gamma-brass Au5Cd8: theory against experiment

Lattice constant a
- calculated, r2SCAN: 10 Å
- calculated, PBE: 10.12 Å
- lab: 9.998 Å (gamma-brass type (D8_2))
- lab: 10.03 Å